trigonal InGa3P3Sb (P3m1); DFT-r2SCAN; a: 4.045 angstrom; cell parameter along the c axis: 13.37 angstrom; mass per unit volume: 4.722 g/cm3; average nearest-neighbour interatomic distance: 2.428 angstrom; smallest first-neighbour distance of gallium: 2.346 angstrom; d_max from Ga to its first coordination shell: 2.652 angstrom
hexagonal Sc2AsTe (P6_3/mmc), -3% isotropic strain within the (0001) plane; DFT-r2SCAN; a: 3.857 angstrom; cell parameter along the c axis: 13.66 angstrom; mass per unit volume: 5.519 g/cm3; average nearest-neighbour interatomic distance: 2.741 angstrom; smallest first-neighbour distance of tellurium: 2.955 angstrom; d_max from Te to its first coordination shell: 2.955 angstrom
monoclinic ZrS2 (C2/m); DFT-r2SCAN; a: 18.90 angstrom; lattice parameter b: 3.714 angstrom; cell parameter along the c axis: 5.951 angstrom; mass per unit volume: 3.706 g/cm3; average nearest-neighbour interatomic distance: 2.540 angstrom; β (conventional cell): 90.73 degrees; vs experiment: ZrS2 (P-3m1): density 3.78 g/cm³
rhombohedral BaZrO3 (R-3); DFT-r2SCAN; a: 5.767 angstrom; cell parameter along the c axis: 17.06 angstrom; mass per unit volume: 5.606 g/cm3; average nearest-neighbour interatomic distance: 2.179 angstrom; vs experiment: BaZrO3 (cubic, Pm-3m): density 6.26 g/cm³ (theoretical density)
orthorhombic La2O (Cmc2_1); DFT-r2SCAN; a: 3.790 angstrom; lattice parameter b: 6.571 angstrom; cell parameter along the c axis: 12.53 angstrom; mass per unit volume: 6.254 g/cm3; average nearest-neighbour interatomic distance: 2.572 angstrom; avg. distance from O to its 6 NNs: 2.574 angstrom
rhombohedral Y2VIr3 (R-3m); DFT-r2SCAN; a: 5.556 angstrom; cell parameter along the c axis: 11.93 angstrom; mass per unit volume: 12.58 g/cm3; average nearest-neighbour interatomic distance: 2.683 angstrom
orthorhombic Cu2GaAlO4 (Pmma); DFT-r2SCAN; a: 11.36 angstrom; lattice parameter b: 2.904 angstrom; cell parameter along the c axis: 5.044 angstrom; mass per unit volume: 5.743 g/cm3; average nearest-neighbour interatomic distance: 1.876 angstrom
La4N2S3 (C2/c), -1.5% uniaxial strain along [010]; DFT-r2SCAN; a: 13.04 angstrom; lattice parameter b: 9.977 angstrom; cell parameter along the c axis: 6.556 angstrom; mass per unit volume: 5.295 g/cm3; average nearest-neighbour interatomic distance: 2.557 angstrom; smallest first-neighbour distance of nitrogen: 2.351 angstrom
orthorhombic MgCdSTe (Pmm2), -3% isotropic strain within the (001) plane; DFT-r2SCAN; a: 4.218 angstrom; lattice parameter b: 4.244 angstrom; cell parameter along the c axis: 6.317 angstrom; mass per unit volume: 4.352 g/cm3; average nearest-neighbour interatomic distance: 2.568 angstrom; smallest first-neighbour distance of tellurium: 2.747 angstrom
orthorhombic LaTaO4; DFT-HSE06; a: 3.940 angstrom; lattice parameter b: 14.80 angstrom; cell parameter along the c axis: 5.633 angstrom; mass per unit volume: 7.759 g/cm3; average nearest-neighbour interatomic distance: 2.020 angstrom; vs experiment: a = 3.946, b = 14.706, c = 5.664 Å (diffraction, on the paper's own axes)
zinc-blende BP (F-43m); DFT-r2SCAN; a: 4.537 angstrom; mass per unit volume: 2.973 g/cm3; average nearest-neighbour interatomic distance: 1.964 angstrom; smallest first-neighbour distance of boron: 1.964 angstrom; d_max from B to its first coordination shell: 1.964 angstrom; vs experiment: a = 4.538 Å (zinc blende, single crystal, 100 K, single-crystal XRD), density 2.97 g/cm³ (cubic)
orthorhombic CsAuS (Cmcm); DFT-r2SCAN; a: 7.041 angstrom; lattice parameter b: 8.511 angstrom; cell parameter along the c axis: 6.803 angstrom; mass per unit volume: 5.897 g/cm3; average nearest-neighbour interatomic distance: 2.733 angstrom
α-Bi2O3 (P2_1/c); DFT-r2SCAN; a: 5.868 angstrom; lattice parameter b: 8.224 angstrom; cell parameter along the c axis: 7.515 angstrom; mass per unit volume: 9.266 g/cm3; average nearest-neighbour interatomic distance: 2.151 angstrom; β (conventional cell): 112.9 degrees; vs experiment: a = 5.849, b = 8.166, c = 7.51 Å (monoclinic alpha, P21/c setting, on the paper's own axes), density 9.371 g/cm³ (α (bismite), X-ray)
tetragonal TaNb3Se2 (P4mm); r2SCAN+D3(BJ); a: 3.376 angstrom; cell parameter along the c axis: 9.859 angstrom; mass per unit volume: 9.126 g/cm3; average nearest-neighbour interatomic distance: 2.710 angstrom; avg. distance from Ta to its 14 NNs: 3.035 angstrom
monoclinic H2SO4 (C2/c); r2SCAN+D3(BJ) (remark: doubtful); a: 8.158 angstrom; lattice parameter b: 4.582 angstrom; cell parameter along the c axis: 8.507 angstrom; smallest first-neighbour distance of oxygen: 0.995 angstrom; vs experiment: a = 8.181, b = 4.696, c = 8.563 Å (113 K, diffraction, on the paper's own axes)
hexagonal Rh (P6_3/mmc); DFT-r2SCAN; a: 2.688 angstrom; cell parameter along the c axis: 8.783 angstrom; mass per unit volume: 12.44 g/cm3; average nearest-neighbour interatomic distance: 2.688 angstrom; smallest first-neighbour distance of rhodium: 2.688 angstrom; d_max from Rh to its first coordination shell: 2.689 angstrom; vs experiment: Rh (fcc, Fm-3m): density 12.4 g/cm³ (298 K)
1T-PdS2; r2SCAN+D3(BJ); a: 3.557 angstrom; cell parameter along the c axis: 4.748 angstrom; mass per unit volume: 5.442 g/cm3; average nearest-neighbour interatomic distance: 2.393 angstrom; avg. distance from Pd to its 6 NNs: 2.393 angstrom; vs experiment: PdS2 (Pbca): density 4.75 g/cm³
monoclinic AlGa2P2Sb (Cm); DFT-r2SCAN; a: 13.31 angstrom; lattice parameter b: 4.018 angstrom; cell parameter along the c axis: 5.680 angstrom; mass per unit volume: 4.228 g/cm3; average nearest-neighbour interatomic distance: 2.408 angstrom; β (conventional cell): 115.2 degrees
tetragonal SiS2; DFT-r2SCAN; a: 5.545 angstrom; cell parameter along the c axis: 8.696 angstrom; mass per unit volume: 2.291 g/cm3; average nearest-neighbour interatomic distance: 2.136 angstrom; avg. distance from S to its 2 NNs: 2.136 angstrom; vs experiment: a = 5.42, c = 8.718 Å (diffraction); SiS2 (orthorhombic, Ibam): density 2.02 g/cm³
InGa3P3As (Amm2), -1% uniaxial strain along [001]; DFT-HSE06; a: 3.988 angstrom; lattice parameter b: 7.989 angstrom; cell parameter along the c axis: 11.16 angstrom; mass per unit volume: 4.594 g/cm3; average nearest-neighbour interatomic distance: 2.394 angstrom; smallest first-neighbour distance of arsenic: 2.466 angstrom
trigonal PtPd2 (P-3m1), +3% isotropic strain within the (0001) plane; DFT-r2SCAN; a: 2.844 angstrom; cell parameter along the c axis: 6.610 angstrom; mass per unit volume: 14.63 g/cm3; average nearest-neighbour interatomic distance: 2.740 angstrom; smallest first-neighbour distance of palladium: 2.732 angstrom; d_max from Pd to its first coordination shell: 2.844 angstrom
tetragonal HfPtPd2 (P4/mmm); DFT-r2SCAN; a: 3.969 angstrom; cell parameter along the c axis: 4.029 angstrom; mass per unit volume: 15.34 g/cm3; average nearest-neighbour interatomic distance: 2.807 angstrom
monoclinic Ca2Pb3O8 (C2/m), under an applied pressure of 10 GPa; DFT-r2SCAN; a: 11.17 angstrom; lattice parameter b: 6.486 angstrom; cell parameter along the c axis: 5.423 angstrom; mass per unit volume: 7.547 g/cm3; average nearest-neighbour interatomic distance: 2.154 angstrom; smallest first-neighbour distance of calcium: 2.262 angstrom
trigonal BaPbBO3Br (P3), -1.2% isotropic strain within the (0001) plane; DFT-r2SCAN; a: 5.055 angstrom; cell parameter along the c axis: 7.249 angstrom; mass per unit volume: 5.002 g/cm3; average nearest-neighbour interatomic distance: 1.963 angstrom; smallest first-neighbour distance of barium: 2.568 angstrom; d_max from Ba to its first coordination shell: 2.568 angstrom